Simulation summary

hexagonal Ba₂AgCuSb₂ (No. 187)
functional: MACE-MPA-0 (machine-learned potential)
cell volume per atom: 30.6 A^3/atom

monoclinic K₂TaNbO₆ (No. 8)
functional: PBEsol
cell volume per atom: 12.8 A^3/atom

Ce3CrN (Pm-3m)
functional: r²SCAN
remark: doubtful
cell volume per atom: 24.3 A^3/atom

SrMg3S4 (Cmmm)
functional: PBEsol
cell volume per atom: 19.7 A^3/atom

tetragonal Y₂NiCuC (No. 123)
functional: MACE-MPA-0 (machine-learned potential)
cell volume per atom: 17.8 A^3/atom

chalcopyrite copper aluminum selenide
functional: SevenNet-0 (machine-learned potential)
cell volume per atom: 22.2 A^3/atom
measured: volume = 21.54 Å³/atom (diffraction)

Ga2AsSb (Cm), +3% uniaxial strain along [100]
functional: PBEsol
cell volume per atom: 26.0 A^3/atom

triclinic Na₃InI₂Cl₄ (No. 2)
functional: HSE06
cell volume per atom: 30.0 A^3/atom

rhombohedral CaAgSeCl (No. 166), biaxial ε_∥ = +3%, (0001) plane
functional: LDA
cell volume per atom: 22.4 A^3/atom

tetragonal Mg₂In₂BrCl₅ (No. 139)
functional: PBEsol
cell volume per atom: 24.7 A^3/atom

rhombohedral HgPb₃Se₃Te (No. 160), under 8 GPa pressure
functional: PBEsol
cell volume per atom: 23.5 A^3/atom

Ta3Rh5 (Cmmm), -1.6% biaxial strain in the (001) plane
functional: r²SCAN
cell volume per atom: 15.0 A^3/atom

hexagonal Na₃Sr₃AsSb₂ (No. 189)
functional: PET-OMat-S (machine-learned potential)
cell volume per atom: 31.0 A^3/atom

orthorhombic Sc₂Mn₂CoNi₃ (No. 69)
functional: HSE06
cell volume per atom: 14.4 A^3/atom

tetragonal Al₅P₂AsSb₂ (No. 119)
functional: PBEsol
cell volume per atom: 24.1 A^3/atom

monoclinic Ta₄CP (No. 12)
functional: HSE06
cell volume per atom: 15.4 A^3/atom

rhombohedral Ga₃In₂S₂ (No. 166)
functional: PET-OMAD-S (machine-learned potential)
cell volume per atom: 20.2 A^3/atom

monoclinic Sb₂AsS₂ (No. 12)
functional: LDA
cell volume per atom: 22.9 A^3/atom
measured: volume = 24.04 Å³/atom (diffraction)

orthorhombic AgTaWMo (No. 35)
functional: HSE06
cell volume per atom: 16.5 A^3/atom

tetragonal CdYSn₂ (No. 123)
functional: r²SCAN
cell volume per atom: 24.8 A^3/atom

tetragonal LaAgGa₂Al (No. 119)
functional: r²SCAN
cell volume per atom: 20.5 A^3/atom

orthorhombic Cr₂Mn (No. 63), biaxial ε_∥ = +0.8%, (010) plane
functional: CHGNet 0.3.0 (machine-learned potential)
cell volume per atom: 11.5 A^3/atom

orthorhombic Ba₄Ag₃AuAs₂P₂ (No. 44)
functional: PET-OMat-S (machine-learned potential)
cell volume per atom: 27.6 A^3/atom

monoclinic K₃LaY₂Te₆ (No. 12)
functional: PET-OMAD-S (machine-learned potential)
cell volume per atom: 35.4 A^3/atom

trigonal InAl₅AsSb₅ (No. 156), biaxial ε_∥ = -1.5%, (112̄0) plane
functional: HSE06
cell volume per atom: 28.6 A^3/atom

trigonal CoPt₂Si₆ (No. 164)
functional: SCAN
cell volume per atom: 14.5 A^3/atom

hexagonal SrAuP (No. 194)
functional: r²SCAN
cell volume per atom: 23.1 A^3/atom

orthorhombic Zr₄CN₃ (No. 38)
functional: AM05
cell volume per atom: 12.4 A^3/atom

BeHg3S4 (I-42m), -0.5% biaxial strain in the (001) plane
functional: HSE06
cell volume per atom: 22.2 A^3/atom

Zn2PN3 (Cmc21), -2% uniaxial strain along [100]
functional: LDA
cell volume per atom: 10.1 A^3/atom

orthorhombic HfZr₂Ti₃Nb₃Pd₃ (No. 35)
functional: optPBE-vdW
cell volume per atom: 18.1 A^3/atom

layered LiCoO2 (R-3m)
functional: PET-OMat-S (machine-learned potential)
cell volume per atom: 8.1 A^3/atom
measured: volume = 8.06 Å³/atom (diffraction)